GGA-PBEsol gives Rh2Mg2P [#127] a formation energy of -0.62 eV per atom.

GGA-PBEsol gives Ge2TeS2 [Cc] an elastic Debye temperature of 117.8 K.

r²SCAN predicts that ZrF4 [#43] has a calculated smallest direct gap of 6.913 eV.

GGA-PBEsol gives LuY2LaO6 [#156] ((0001) in-plane biaxial strain of -1.5%, no out-of-plane cell relaxation) a static dielectric constant of 19.3.

GGA-PBEsol predicts that CoLuC2 [#38] (+1.5% shear, axes [001] and [010]) has a lowest optical phonon at the zone centre (negative if imaginary) of 175.8 cm⁻¹.

GGA-PBEsol predicts that LuRbO2 [#194] has a volume of 16.0 Å³ per atom. Experiment gives LuRbO2 (R-3m) a volume of 15.98 Å³/atom (diffraction).

MS1 gives Rb3AuCl2 [I4/mmm] a hole mass (harmonic mean over directions) of 1.187 m_e.

GGA-PBEsol gives Sn3SiGe4 [#8] (at a pressure of 2 GPa) (remark: without LO-TO splitting) a highest zone-center phonon of 344 cm⁻¹.